| Crystal | Space group | Case | Theory | Remark | Formation enthalpy [eV per atom] | experiment |
|---|---|---|---|---|---|---|
| PbSnMgSe3 | I4mm | - | PBEsol+SOC | doubtful: it includes the strain energy of another functional's geometry | -0.66 | - |
| SnTa₈ | I4/mmm | - | r2SCAN+rVV10 | - | -0.02 | - |
| Ga₂InZnBa | Imm2 | - | DFT-r2SCAN | - | -0.45 | - |
| Zn₂Pd₄Sc₃ | C2/m | - | DFT (LDA) | doubtful: it includes the strain energy of another functional's geometry | -0.76 | - |
| SnInHf₄ | Cmmm | - | RPA@r2SCAN | - | -0.24 | - |
| CaSF₆ | C2/m | - | DFT-r2SCAN | - | -2.42 | - |
| AuTi₃ | P4/mmm | - | DFT (LDA) | doubtful: it includes the strain energy of another functional's geometry | -0.24 | - |
| AlIn₇Sb₈ | Amm2 | - | PET-OMat-S (machine-learned potential) | - | -0.11 | - |
| Au₂CsPO₄ | I4̄2m | - | BLYP | doubtful: it includes the strain energy of another functional's geometry | -1.10 | - |
| Sn₂Ge₅S₇ | R3̄m | - | DFT-r2SCAN | - | -0.21 | - |
| Al₂Pt₄MnCr | P4/mmm | - | OFR2 | not the ground state | -0.68 | - |
| Ti₄C₃O | Cmmm | - | MACE-MPA-0 (machine-learned potential) | - | -1.39 | - |
| Zr₂HfN | Immm | - | DFT-PBEsol | - | -1.04 | - |
| CaW2O6 | P-31m | - | DFT-PBEsol | - | -2.32 | - |
| Pt2Tl3 | P-3m1 | - | DFT-PBEsol | - | -0.03 | - |
| LaAg6Si2 | P4/mmm | - | DFT (LDA) | - | -0.26 | - |
| CdTa₃N | Cmcm | - | SOGGA11 | doubtful: it includes the strain energy of another functional's geometry | -0.39 | - |
| GaCuNi₂ | P4/mmm | - | DFT (LDA) | - | -0.31 | - |
| Sn7Te | Fm-3m | - | MACE-MPA-0 (machine-learned potential) | - | 0.03 | - |
| Al₂BN₂P | P3m1 | - | rSCAN | doubtful: it includes the strain energy of another functional's geometry | -0.86 | - |
| Al₅In₂As₄Sb₃ | R3m | - | DFT-r2SCAN | - | -0.38 | - |
| C₁₂H₁₆NiO₂Te₈ | P1̄ | - | HSE06+D3(BJ) | - | 0.09 | - |
| Al₂NiRh | Pmma | - | DFT (LDA) | doubtful: it includes the strain energy of another functional's geometry | -0.89 | - |
| Ir₄Ti₃HfCa₂ | C222 | - | DFT-r2SCAN | - | -0.82 | - |
| MoVSi | Pnma | - | DFT-r2SCAN | - | -0.45 | - |
| Ge2Bi2Te5 | P1 | P1 order with 56% unlike pairs | DFT-r2SCAN | - | -0.11 | Ge2Bi2Te5 (P-3m1): formation enthalpy -210 kJ/mol (powder, 298 K, EMF of concentration cells) |
| C₄Cl₄S₃ | P1̄ | - | DFT (LDA) | doubtful: it includes the strain energy of another functional's geometry | 0.00 | - |
| Sn₃MgSr₂ | Cm | - | DFT-PBEsol | - | -0.55 | - |
| Nb2CuCS2 | P3m1 | - | DFT-HSE06 | - | -0.88 | - |
| Al₂AuAgO₄ | C2 | - | r2SCAN+D3(BJ) | - | -1.86 | - |
| Sb₂Au₂Sn | P3m1 | - | RPA@r2SCAN | - | 0.09 | - |
| Zr4Co4AlIn | C2/m | - | DFT-PBEsol | - | -0.42 | - |